First-principles data

Formula	Symmetry	System	Method	Remark	Result	experimental value
monoclinic ordered W0.625Mo0.375	P2	at p = 4 GPa	EAM (force field)	-	volume 15.6 Å³ per atom	-
rock-salt NaF	Fm-3m	+1.5% shear strain between [001] and [110]	GW (G₀W₀@PBE)	-	calculated band gap 10.26 eV	unstrained NaF (Fm-3m): band gap 11.0 eV
hexagonal Pb5HgS6	P-6m2	-	PET-OMat-S (machine-learned potential)	without LO-TO splitting	highest zone-center phonon frequency 242 cm⁻¹	-
L10 FePt	P4/mmm	-	r2SCAN meta-GGA	-	density of states within about 0.2 eV of the Fermi level 0.612 states/eV per atom; mean Fermi velocity 5.361 10⁵ m/s; spin polarisation near the Fermi level -54.66 %; largest spin moment on one atom 3.238 μB	ordered moment 2.8 μB (for Fe, by neutron diffraction, on a bulk sample)
TiMn2 Laves phase	-	biaxially strained by +2% in the (0001) plane	SevenNet-0 (machine-learned potential)	-	volume 12.9 Å³ per atom	unstrained TiMn2 (P63/mmc): volume 13.27 Å³/atom (diffraction)
rhombohedral CuCo3	R-3m	-	DFT (PBE)	-	spin polarisation near the Fermi level -68.46 %; largest spin moment on one atom 1.668 μB; Drude plasma energy (mean over directions) 6.203 eV; Drude plasma energy (in the basal plane) 6.488 eV; Drude plasma energy (along c) 5.589 eV; resistivity times mean free path, ρλ (mean over directions) 6.528 10⁻¹⁶ Ω m²	-
Mg3ZnSe4	P3m1	-	PET-OMAD-S (machine-learned potential)	-	lowest optical phonon at the zone centre (negative if imaginary) 34.00 cm⁻¹	-
Au2CuSn3	Cmc21	+1% biaxial strain in the (001) plane	DFT (PBE)	doubtful	energy relative to the unstrained cell 1.728 meV/atom	-
monoclinic CdNiSi2O6	C2/c	-	DFT (PBEsol)	-	mean electron effective mass 2.86 electron masses	-
Sc4IrPtGa2	R-3m	+1.6% biaxial strain in the (0001) plane, other dimensions held	PET-OMat-S (machine-learned potential)	-	energy relative to the unstrained cell 7.147 meV/atom; mean in-plane stress, positive in tension 3.769 GPa	-
TiHf2NbO8	Cmm2	+1.5% shear strain between [001] and [100]	vdW-DF2	-	net magnetic moment 0.08 μB per atom	-
Os	P63/mmc	-	r2SCAN meta-GGA	-	density of states within about 0.2 eV of the Fermi level 0.561 states/eV per atom; mean Fermi velocity 8.154 10⁵ m/s; Drude plasma energy (mean over directions) 8.615 eV; Drude plasma energy (in the basal plane) 8.097 eV; Drude plasma energy (along c) 9.566 eV; resistivity times mean free path, ρλ (mean over directions) 5.566 10⁻¹⁶ Ω m²	-
monoclinic MoNb7N8	P2/m	-	DFT (PBEsol)	-	volume 10.4 Å³ per atom	-
CdZnW2O8	P2	-	SevenNet-l3i5 (machine-learned potential)	-	shear modulus (Hill average) 34.00 GPa; Young's modulus (Hill average) 92.73 GPa; Poisson's ratio (Hill average) 0.364; longitudinal speed of sound in a polycrystal 4.606 km/s; transverse speed of sound in a polycrystal 2.131 km/s; elastic Debye temperature 308.3 K	-
rhombohedral In2GaAlO6	R3	ε_[0001] = +2%, uniaxial	DFT (PBE)	-	mean transverse strain -0.360 %	-
PtNi3Al4	R3	at 6 GPa	DFT (PBEsol)	-	volume 12.3 Å³ per atom	-